Simulation summary

In the lab, ZnTa2O6 (Pbcn) shows a volume of 11.32 Å³/atom (diffraction). Calculations on tetragonal ZnTa2O6 [P42/mnm] with PET-OMat-S (machine-learned potential) yield an atomic volume of 12 Å³/atom.
With PBEsol+DMFT, we obtain for orthorhombic BaVS3 a maximum long-time d-shell magnetic moment in the paramagnetic phase of 0.693 Bohr magnetons, a largest instantaneous d-electron local moment of 1.836 Bohr magnetons and a quasi-particle mass in units of the bare band mass of 1.659.
With PBEsol, we obtain for cubic Cu5Sn [F-43m] a near-Fermi-level density of states (DOS, window half-width ≈ 0.4 eV) of 0.387 states/eV per atom.
With SevenNet-l3i5 (machine-learned potential), we obtain for rhombohedral CoCuAl3 [R3m] a Hill-averaged shear modulus GH of 34.08 GPa, a Hill Young's modulus EH of 92.07 GPa, an elastic constant C11 of 156.8 GPa, an elastic constant C12 of 91.41 GPa, an elastic constant C13 of 73.07 GPa and an elastic constant C33 of 142.2 GPa.